DFT-HSE06 predicts that SrLuO4 (Cm) has a volume of 14.8 Å³/atom.

DFT-HSE06 predicts that Zn2SnO4 (Cmmm, orthorhombic) has a volume of 11.8 Å³/atom.

DFT-HSE06 gives C15 NbCr2 (Fd-3m) (+1.6% uniaxial strain along [001]) a volume of 13.5 Å³/atom. In experiments on unstrained NbCr2 (Fd-3m), the volume is 14.13 Å³/atom (diffraction).

DFT-r2SCAN gives MgLiCuSnS4 (I-4, tetragonal) a volume of 21.3 Å³/atom.

HISS predicts that NaLiS2 (P-6m2, hexagonal) has a volume of 20.2 Å³/atom.

optB88-vdW gives ScAu2Zn (Fm-3m, cubic) a volume of 17.8 Å³/atom.

DFT-PBEsol gives MnPdNi10 (C2/m, monoclinic) a volume of 10.9 Å³/atom.

PET-OMAD-S (machine-learned potential) gives NaCuO (I4/mmm, tetragonal) a volume of 15.0 Å³/atom. As measured, it has a volume of 15.27 Å³/atom (diffraction).

DFT (LDA) gives Pb3Sn3S4Se2 (P3m1) (+1% uniaxial strain along [0001]) a volume of 24.7 Å³/atom.

DFT-PBEsol gives Zr3Co4Zn (R-3m, rhombohedral) a volume of 14.5 Å³/atom.

PET-OMat-S (machine-learned potential) predicts that Sc4Au3In (R-3m) (+1% biaxial strain in the (10-10) plane) has a volume of 20.7 Å³/atom.

DFT-r2SCAN predicts that Pd5PtAg2 (Immm, orthorhombic) has a volume of 15.4 Å³/atom.